Computed values

[SevenNet-l3i5 (machine-learned potential)] ScYO3 [R-3c]: enthalpy of formation = -3.29 eV/atom
[r²SCAN] InGa3P3Sb [Pmm2] (remark: doubtful: it includes the strain energy of another functional's geometry): enthalpy of formation = -0.35 eV/atom
[PBEsol] LaLuAl2O6 [I-42m]: enthalpy of formation = -3.31 eV/atom
[LDA] Pb2ZnSeTe2 [I4mm] (remark: doubtful: it includes the strain energy of another functional's geometry): enthalpy of formation = -0.26 eV/atom
[SevenNet-0 (machine-learned potential)] H2TaNbS6 [R3] (remark: doubtful: it includes the strain energy of another functional's geometry): enthalpy of formation = -0.45 eV/atom
[LDA] In2GaSbAs2 [Imm2]: enthalpy of formation = -0.19 eV/atom
[r²SCAN+D3(BJ)] YAl4N5 [C2/m]: enthalpy of formation = -1.44 eV/atom
[PBE] TaSiC2 [Pm]: enthalpy of formation = 0.06 eV/atom
[PBEsol+D3(BJ)] InGa2AlS6 [Cm] (remark: doubtful: it includes the strain energy of another functional's geometry): enthalpy of formation = -0.78 eV/atom
[PBEsol] In4SbAs2P [P-42m]: enthalpy of formation = -0.14 eV/atom
[PBE+U] GdNi4Sn2 [P42/mnm]: enthalpy of formation = -0.28 eV/atom
[r²SCAN] Ti2WMoC4 [C2/m]: enthalpy of formation = -0.57 eV/atom
[PBEsol] WHf4C5 [R-3m]: enthalpy of formation = -0.83 eV/atom
[RPBE] Cd2BiCl [P-6m2]: enthalpy of formation = -0.32 eV/atom
[vdW-DF2] Zn2As2O7 [C2/m]: enthalpy of formation = -1.36 eV/atom
[PBEsol] Fe2Pd4GeSi [P4/mmm] (remark: not the ground state; doubtful: it includes the strain energy of another functional's geometry): enthalpy of formation = -0.25 eV/atom
[PBEsol] CrNbSe2O10 [P4]: enthalpy of formation = -1.25 eV/atom
[rev-vdW-DF2] ScB3N4 [Pmm2]: enthalpy of formation = -0.54 eV/atom
[PBEsol] Mn2GaAl2Pb [P4mm] (remark: doubtful: it includes the strain energy of another functional's geometry): enthalpy of formation = 0.04 eV/atom
[r²SCAN+D3(BJ)] ScCu2InO4 [C2/m] (remark: doubtful: it includes the strain energy of another functional's geometry): enthalpy of formation = -1.95 eV/atom
[PBE] Li2GeO3 [Cmc21]: enthalpy of formation = -1.93 eV/atom
[r²SCAN] TaNbN2 [Amm2], Amm2 order with 42% unlike pairs (remark: doubtful: it includes the strain energy of another functional's geometry): enthalpy of formation = -1.30 eV/atom
[SevenNet-l3i5 (machine-learned potential)] Ge2BiSbTe5 [P1], P1 order with 67% unlike pairs: enthalpy of formation = -0.11 eV/atom
[r²SCAN+rVV10] CdI2-type FeCl2, started as C2/m (remark: doubtful: it includes the strain energy of another functional's geometry): enthalpy of formation = -1.11 eV/atom; vs measured: FeCl2 (R-3m): formation enthalpy = -341.8 kJ/mol, or -1.181 eV/atom (298 K, review of thermochemical data)